DFT results

We ran r2SCAN+rVV10 on MgAgSb [F-43m] (remark: without LO-TO splitting) and found that its ω_max(Γ) is 177 1/cm.

When CrSnGeO6 [#102] is calculated with r2SCAN+U (remark: without LO-TO splitting), the ω_max(Γ) is 810 1/cm.

When GeO2 [#46] is calculated with r2SCAN (remark: without LO-TO splitting), the ω_max(Γ) is 1002 1/cm. Experiment gives GeO2 (rutile, P42/mnm) a highest zone-centre phonon of 870 cm⁻¹ (B2g Raman).

We ran r2SCAN+U on Mg6CrO8 [Fm-3m] (remark: has imaginary modes; without LO-TO splitting) and found that its ω_max(Γ) is 643 1/cm.

When SrCaZrTiO6 [F-43m] is calculated with r2SCAN (remark: has imaginary modes; without LO-TO splitting), the ω_max(Γ) is 875 1/cm.

When Mn2CrO4 [#15] is calculated with r2SCAN+U (remark: without LO-TO splitting), the ω_max(Γ) is 653 1/cm.

When Ag2NiF6 [#136] is calculated with r2SCAN+U (remark: has imaginary modes; without LO-TO splitting), the ω_max(Γ) is 452 1/cm.

When CsRb3Mg2Pb2 [#6] is calculated with r2SCAN (remark: without LO-TO splitting), the ω_max(Γ) is 282 1/cm.

When K2Fe(SO4)F3 [Pbcn] is calculated with r2SCAN+U (remark: without LO-TO splitting), the ω_max(Γ) is 1260 1/cm.

When CaAuAs [#194] is calculated with r2SCAN (remark: without LO-TO splitting), the ω_max(Γ) is 228 1/cm.

When BaS2 [#140] is calculated with r2SCAN+rVV10 (remark: without LO-TO splitting), the ω_max(Γ) is 484 1/cm. Measurements on BaS2 (C2/c) find a highest zone-centre phonon of 474 cm⁻¹ (nanostructure, Raman).

We ran r2SCAN+rVV10 on AuSeO3 [P-1] (remark: without LO-TO splitting) and found that its ω_max(Γ) is 827 1/cm.